First-principles data

Q: What does rev-vdW-DF2 give for NiWO<sub>4</sub> (nickel tungsten oxide) [Cmmm, orthorhombic] (ferromagnetic)?
A: The ΔE<sub>f</sub> is -1.75 eV/atom.
In the lab, NiWO4 (P2/c) shows a formation enthalpy of -1128 kJ/mol, or -1.9482 eV/atom (298 K).

Task: estimate the HSE03 result for PtSe<sub>2</sub> (platinum(IV) selenide) [P-3m1, trigonal] (fixed SnSe<sub>2</sub> cell).
Answer: computed E<sub>gap</sub> 0.74 eV
Experimentally, PtSe2 (1T, P-3m1) has a band gap of 0.62 eV (film, bilayer, scanning tunneling spectroscopy).

Q: What does MACE-MPA-0+D3(BJ) (machine-learned potential) give for ZnIn6SiN8 [Pm]?
A: The lowest q = 0 optical phonon frequency ν<sub>opt</sub> (minus sign if imaginary) is 61.08 cm^-1.

Task: estimate the DFT (PBEsol) result for AgAlSeS [I212121] (-3% biaxial strain in the (001) plane).
Answer: first-shell Al bond distance (max.) 2.384 Å and strain component in the direction normal to (001) 4.333 %

Q: What does DFT (PBEsol) give for HgTe [F-43m]?
A: The energy per atom referenced to the P3221 structure is -44.90 meV per atom.

Q: What does PET-OMAD-S (machine-learned potential) give for Na<sub>2</sub>Mg<sub>2</sub>CSe [Pmm2, orthorhombic] (remark: without LO-TO splitting)?
A: The highest phonon wavenumber at q = 0 (without LO–TO splitting) is 616 cm^-1.

Task: estimate the DFT (PBEsol) result for 2H-copper indium oxide [P6<sub>3</sub>/mmc, hexagonal] (remark: without LO-TO splitting).
Answer: highest phonon wavenumber at q = 0 (without LO–TO splitting) 714 cm^-1
When CuInO2 (3-layer polytype, R-3m) is measured, the highest zone-centre phonon is 678 cm⁻¹ (powder, Raman).

Task: estimate the MACE-MPA-0 (machine-learned potential) result for Pb₂HfNbO₆ [P4/mmm, No. 123] (remark: without LO-TO splitting).
Answer: highest phonon wavenumber at q = 0 (without LO–TO splitting) 628 cm^-1

Task: estimate the DFT (r2SCAN) result for the barium copper telluride Ba<sub>2</sub>CuTe<sub>3</sub> [P-6, hexagonal].
Answer: electronic density of states near the Fermi level (within about 0.2 eV) 0.960 states/eV per atom

Q: What does revPBE+U give for NaCl-type strontium monotelluride?
A: The computed direct band gap is 2.464 eV.
Experiment gives it a smallest direct gap of 3.6 eV (optical spectroscopy).

Q: What does DFT (PBE) give for the cobalt ruthenium oxide Co<sub>2</sub>RuO<sub>4</sub> [Imma, orthorhombic] (uniaxially strained by +1% along [010])?
A: The cell length a is 5.544 Å, the b lattice parameter is 6.017 Å, the c-axis lattice parameter is 8.593 Å, the mass per unit volume is 6.557 g/cm³, the average nearest-neighbor distance is 1.952 Å and the shortest Co–neighbor distance in the first coordination shell is 1.935 Å.

Q: What does HSE06@PBE give for a sheet of W2MoS3Se3 (+2.4% uniaxial strain in its plane, at right angles to a shortest lattice vector)?
A: The computed direct band gap is 2.218 eV.